{"compound": "TaCo", "space_group": "P-6m2", "method": "MACE-MPA-0 (machine-learned potential)", "mean atomic volume [Å3/atom]": 15}
{"compound": "monoclinic manganese(II) chloride", "space_group": "C2/m", "system": "-1% uniaxial strain along [100]", "method": "rev-vdW-DF2", "mean atomic volume [Å3/atom]": 22}
{"compound": "monoclinic CoNi3SiV3", "space_group": "Pm", "method": "MACE-MPA-0 (machine-learned potential)", "mean atomic volume [Å3/atom]": 12}
{"compound": "trigonal intermetallic Co7Pd3", "space_group": "P3m1", "system": "-1% uniaxial strain along [1-100]", "method": "PET-OMat-S (machine-learned potential)", "mean atomic volume [Å3/atom]": 12}
{"compound": "orthorhombic ordered Hf0.4Zr0.2Ti0.4N", "space_group": "Imm2", "system": "+1% biaxial strain in the (001) plane", "method": "PET-OMAD-S (machine-learned potential)", "mean atomic volume [Å3/atom]": 11}
{"compound": "monoclinic intermetallic RuCoCu4Al6", "space_group": "P2/m", "system": "at 6 GPa", "method": "PW91", "mean atomic volume [Å3/atom]": 13}
{"compound": "hexagonal LiBaAs (lithium barium arsenide)", "space_group": "P-6m2", "system": "+1.2% biaxial strain in the (0001) plane", "method": "DFT (PBEsol)", "mean atomic volume [Å3/atom]": 27}
{"compound": "monoclinic TaTi3Zn2Si2 (tantalum titanium zinc silicide)", "space_group": "C2/m", "method": "PET-MAD-S 1.6 (machine-learned potential)", "mean atomic volume [Å3/atom]": 15}
{"compound": "trigonal Hf5MoC4 (hafnium molybdenum carbide)", "space_group": "P-3m1", "system": "at 8 GPa", "method": "DFT (PBEsol)", "mean atomic volume [Å3/atom]": 14}
{"compound": "monoclinic InSc3O6 (indium scandium oxide)", "space_group": "Cm", "method": "DFT (PBEsol)", "mean atomic volume [Å3/atom]": 12}
{"compound": "orthorhombic MgAl3B8 (magnesium aluminum boride)", "space_group": "Pmmm", "method": "r2SCAN meta-GGA", "mean atomic volume [Å3/atom]": 9}
{"compound": "hexagonal ordered W0.5Mo0.5S2", "space_group": "P-6m2", "system": "at 0.5 GPa", "method": "PBE+D3(BJ)", "mean atomic volume [Å3/atom]": 17}
{"compound": "rhombohedral V2WNb2C5 (vanadium tungsten niobium carbide)", "space_group": "R-3m", "system": "-2% biaxial strain in the (0001) plane", "method": "DFT (PBEsol)", "mean atomic volume [Å3/atom]": 10}
{"compound": "trigonal ordered W0.5Mo0.5N", "space_group": "P3m1", "method": "PET-OMat-S (machine-learned potential)", "mean atomic volume [Å3/atom]": 10}
{"compound": "trigonal Li2SrCrO4 (lithium strontium chromium oxide)", "space_group": "P3121", "method": "PBE+U", "mean atomic volume [Å3/atom]": 12}
{"compound": "tetragonal LiAgSe (lithium silver selenide)", "space_group": "P4/nmm", "system": "+2% biaxial strain in the (001) plane", "method": "DFT (PBEsol)", "mean atomic volume [Å3/atom]": 18}
{"compound": "rhombohedral intermetallic CoPtNi2", "space_group": "R-3m", "method": "vdW-DF", "mean atomic volume [Å3/atom]": 13}
{"compound": "triclinic ZrTi2SiO8", "space_group": "P-1", "method": "SevenNet-0 (machine-learned potential)", "mean atomic volume [Å3/atom]": 11}
{"compound": "rhombohedral silver indium telluride", "space_group": "R3m", "method": "MACE-MPA-0 (machine-learned potential)", "mean atomic volume [Å3/atom]": 35, "experimental value": "AgInTe2 (I-42d): volume 33.02 Å³/atom (diffraction)"}
{"compound": "cubic barium titanate", "system": "-1.2% biaxial strain in the (001) plane", "method": "DFT (PBE)", "mean atomic volume [Å3/atom]": 13, "experimental value": "unstrained BaTiO3 (Pm-3m): volume 12.87 Å³/atom (diffraction)"}
{"compound": "trigonal ordered ZnS0.5Se0.5", "space_group": "P3m1", "system": "+3% biaxial strain in the (0001) plane", "method": "Stillinger-Weber (force field)", "mean atomic volume [Å3/atom]": 22}
{"compound": "tetragonal NbTeF2", "space_group": "P4/mmm", "method": "DFT (PBEsol)", "mean atomic volume [Å3/atom]": 22}
{"compound": "tetragonal intermetallic LaNi2Sn2", "space_group": "I4/mmm", "system": "at 8 GPa", "method": "DFT-LDA", "mean atomic volume [Å3/atom]": 19}
{"compound": "monoclinic intermetallic RuCoNi2", "space_group": "Cc", "system": "+2.4% uniaxial strain along [100]", "method": "SevenNet-l3i5 (machine-learned potential)", "mean atomic volume [Å3/atom]": 12}
{"compound": "trigonal ordered Cd0.5Zn0.5Se0.25S0.25Te0.5", "space_group": "P3m1", "method": "optB88-vdW+U", "mean atomic volume [Å3/atom]": 28}
{"compound": "cubic Nb3Sb (niobium antimonide)", "space_group": "Pm-3n", "system": "-2.4% biaxial strain in the (001) plane", "method": "CHGNet 0.3.0 (machine-learned potential)", "mean atomic volume [Å3/atom]": 18, "experimental value": "unstrained Nb3Sb (Pm-3n): volume 18.24 Å³/atom (diffraction)"}
{"compound": "trigonal Zr2HfO6 (zirconium hafnium oxide)", "space_group": "P-3m1", "method": "r2SCAN meta-GGA", "mean atomic volume [Å3/atom]": 11}
{"compound": "hexagonal PbSi4C7", "space_group": "P-6", "system": "at 3 GPa", "method": "PET-OMat-S+D3(BJ) (machine-learned potential)", "mean atomic volume [Å3/atom]": 12}
{"compound": "trigonal ordered W0.5Mo0.5S1.5Se0.5", "space_group": "P3m1", "system": "-1.5% biaxial strain in the (0001) plane", "method": "SevenNet-l3i5+D3(BJ) (machine-learned potential)", "mean atomic volume [Å3/atom]": 18}
{"compound": "monoclinic PtNi3Ge2Si2", "space_group": "Pm", "system": "+1% uniaxial strain along [010]", "method": "DFT (PBEsol)", "mean atomic volume [Å3/atom]": 13}
{"compound": "trigonal HfNb2CN2", "space_group": "P3m1", "system": "-2% biaxial strain in the (11-20) plane", "method": "PET-OMat-S (machine-learned potential)", "mean atomic volume [Å3/atom]": 11}
{"compound": "rhombohedral intermetallic AuCuSn2", "space_group": "R3", "system": "-1% biaxial strain in the (0001) plane", "method": "PET-OMAD-S (machine-learned potential)", "mean atomic volume [Å3/atom]": 20}